Computed values

When MoSiC2 (P3m1) (-0.75% biaxial strain in the (0001) plane) is calculated with PET-OMat-S (machine-learned potential), the volume is 11.5 Å³/atom. We ran GGA-PBE on ZrSi3O8 (P3m1) and found that its density is 2.078 g/cm³, its mean distance to the nearest neighbour is 1.648 Å, its lattice constant a is 5.469 Å, its lattice constant c is 9.364 Å and its mean distance from the Zr site to its 4 nearest neighbours is 1.929 Å. We ran r²SCAN+D3(BJ) on Ca2P (R-3m) (-1.5% biaxial strain in the (0001) plane) and found that its lattice constant a is 4.134 Å, its lattice constant c is 20.36 Å, its density is 1.837 g/cm³, its mean distance to the nearest neighbour is 2.803 Å, its shortest distance from P to its first shell of neighbours is 2.803 Å and its longest distance from P to its first shell of neighbours is 2.803 Å. When HfZrSn2O8 (P-4m2) is calculated with GGA-PBEsol, the density is 6.283 g/cm³, the mean distance to the nearest neighbour is 2.054 Å, the lattice constant a is 3.957 Å, the lattice constant c is 10.72 Å and the mean distance from the Sn site to its 6 nearest neighbours is 2.071 Å. When Ge15Si (Pm, No. 6) (-3% [010] uniaxial strain) is calculated with GGA-PBEsol, the energy relative to the unstrained cell is 7.806 meV/atom and the uniaxial stress, positive in tension is -3.815 GPa. When FeAs (F-43m) is calculated with AM05 (remark: doubtful: it includes the strain energy of another functional's geometry), the energy relative to the P63/mmc structure is 621.8 meV/atom. When rutile HfO2 (P42/mnm) (-1% uniaxial strain along [100]) is calculated with CHGNet 0.3.0 (machine-learned potential), the energy relative to the unstrained cell is 0.484 meV/atom and the uniaxial stress, positive in tension is -1.196 GPa. We ran PBEsol+D3(BJ) on sodium monosulfide (Na2S) (P6_3/mmc, No. 194) (at 2 gigapascals) and found that its volume is 17.6 Å³/atom. When Na2S (Fm-3m) at ambient pressure is measured, the volume is 23.39 Å³/atom (diffraction). When stannite-type copper zinc tin selenide is calculated with GGA-PBEsol (remark: without LO-TO splitting), the highest zone-center phonon is 223 cm-1. Measurements on Cu2ZnSnSe4 (I-4) find a highest zone-centre phonon of 236 cm⁻¹ (powder, Raman). When CrInBr3 (P2_1/c, No. 14) (-0.5% equibiaxial strain in (001)) is calculated with rev-vdW-DF2, the magnetic moment is 0.80 μB/atom. When rock-salt zirconium(III) nitride (Fm-3m, No. 225) is calculated with GGA-PBEsol, the elastic constant C44 is 119.1 GPa. Measurements on it find a C44 of 138 GPa (295 K, neutron scattering). We ran GGA-PBEsol on Al4AsSb3 (I-42m, No. 121) (+2.4% equibiaxial strain in (001)) and found that its electron effective mass is 0.16 m_e. We ran GGA-PBE on CoMnB2 (Pmn2_1, No. 31) and found that its density of states within about 0.2 eV of the Fermi level is 0.507 states/eV per atom, its spin polarisation near the Fermi level is -46.09 % and its largest spin moment on one atom is 1.774 μB. When RuSi (F-43m) is calculated with r²SCAN, the formation energy is 0.27 eV/atom. Measurements on RuSi (phase not stated) find a formation enthalpy of -67 kJ/mol (298 K). We ran GGA-PBEsol on Al4Bi2O9 (Pbam, No. 55) (+2% equibiaxial strain in (001)) and found that its longest distance from O to its first shell of neighbours is 2.158 Å and its strain normal to the (001) plane is -0.919 %. When sodium indate (NaInO2) (R-3m, No. 166) (+1% [11-20] uniaxial strain) is calculated with MACE-MPA-0 (machine-learned potential), the volume is 13.0 Å³/atom. We ran SevenNet-0 (machine-learned potential) on SnHg2F6 (P-31m, No. 162) and found that its volume is 17.6 Å³/atom. When NbSeS (P-6m2, No. 187) is calculated with PBE+D3(BJ) (remark: doubtful), the density of states within about 0.4 eV of the Fermi level is 0.698 states/eV per atom. We ran MACE-MPA-0 (machine-learned potential) on InFeCo2 (P4/mmm, No. 123) and found that its volume is 13.5 Å³/atom. When InFeCo2 (Fm-3m) is measured, the volume is 11.67 Å³/atom (diffraction). We ran MACE-MPA-0 (machine-learned potential) on aluminium nitride (AlN) (under biaxial strain of +1% in the (10-10) plane, other dimensions fixed) and found that its energy relative to the unstrained cell is 2.665 meV/atom and its mean in-plane stress, positive in tension is 3.979 GPa. When AlFe2V (Fm-3m, No. 225) (-4.5% [001] uniaxial strain, lateral dimensions fixed) is calculated with GGA-PBEsol, the lowest optical phonon at the zone centre (negative if imaginary) is 252.2 cm⁻¹. When HfSiO4 (Cmmm) is calculated with GGA-PBE, the hole mass (harmonic mean over directions) is 1.726 m_e. We ran r²SCAN on Nb3Hf2C2N3 (Imm2) and found that its density is 10.29 g/cm³, its mean distance to the nearest neighbour is 2.223 Å, its lattice constant a is 3.169 Å, its lattice constant b is 4.487 Å, its lattice constant c is 15.92 Å and its mean distance from the Nb site to its 6 nearest neighbours is 2.241 Å. We ran r²SCAN on VTa3N4O4 (Cm, No. 8) (in the unit cell of Ta3NbN4O4) and found that its calculated band gap is 1.64 eV.